Crystal; Symmetry; Case; experiment; Theory; Remark; Maximum zone-center phonon frequency (no LO-TO splitting) [cm-1]
Mg7S2Se3Te2; R3m, rhombohedral; -; -; r2SCAN; without LO-TO splitting; 390
Ag4HfTe3S; Cm, monoclinic; -; -; r2SCAN; without LO-TO splitting; 352
Mn3FeRh2; P4/mmm, tetragonal; -; -; r2SCAN; without LO-TO splitting; 258
ZrCuIn; P6_3mc, hexagonal; -; -; HSE06; without LO-TO splitting; 214
SrZrO2S; P4mm; -; -; PBEsol; without LO-TO splitting; 503
Nb2GaC MAX phase; P6_3/mmc, hexagonal; (0001) in-plane biaxial strain of +0.75%; -; PBEsol; without LO-TO splitting; 649
CO2; P4_32_12, tetragonal; -; CO2 (alpha-CO2 (cubic), Pa-3): highest zone-centre phonon = 2344 cm⁻¹ (film, 65 K, infrared transmission spectroscopy); PET-OMAD-S (machine-learned potential); without LO-TO splitting; 1238
cubic perovskite LaFeO3; -; -; LaFeO3 (Pnma): highest zone-centre phonon = 642 cm⁻¹ (at 80 K, by Raman scattering, on a powder); r2SCAN; without LO-TO splitting; 625
Ru2CuAl3; Amm2, orthorhombic; -; -; PET-OMat-S (machine-learned potential); "doubtful: it relaxed to a cell whose proportions differ from the given one's by over 8%; without LO-TO splitting"; 432
Y3Au2Ga; P4/mmm, tetragonal; uniaxial strain ∥ [100]: +1.5%, transverse dimensions constant; -; r2SCAN; without LO-TO splitting; 167
zinc blende AlP; F-43m, cubic; uniaxial strain ∥ [111]: +3.6%, transverse dimensions constant; unstrained AlP (zincblende, F-43m): zone-centre TO phonon = 54.5 meV; LDA; without LO-TO splitting; 425
In3Al2AsSb4; R3m; at 4.5 GPa; -; PBEsol; without LO-TO splitting; 373
AuAl; Pm-3m, cubic; -; -; HSE06; without LO-TO splitting; 154
Cd4BeTe5; R3m, rhombohedral; uniaxial strain ∥ [0001]: +2%, transverse dimensions constant; -; PBEsol; without LO-TO splitting; 448
Ba3AlO; Pm-3m, cubic; -; -; LDA; without LO-TO splitting; 177
Zr3In; P6_3/mmc, hexagonal; -; -; HSE12s; without LO-TO splitting; 210
Sn4PbSe5; I4/m; at 4 GPa; -; LDA; without LO-TO splitting; 146
TiV2Si6; C222; -; -; PET-MAD-S 1.6 (machine-learned potential); without LO-TO splitting; 421
ScPt2In; P4/mmm, tetragonal; -; -; PET-OMAD-S (machine-learned potential); without LO-TO splitting; 283
ScSb3Se4Te2; Pm, monoclinic; -; -; rVV10; without LO-TO splitting; 220
Co2AlSi2; P-3m1; +1% biaxial strain in the (0001) plane; -; r2SCAN; without LO-TO splitting; 444
NaScAg2Cl6; R3, rhombohedral; -; -; PBEsol; without LO-TO splitting; 283
Ca2Rh3; Immm; -; -; PET-OMat-S (machine-learned potential); without LO-TO splitting; 234
IrNiSn4; P4/mmm, tetragonal; -; -; r2SCAN; without LO-TO splitting; 188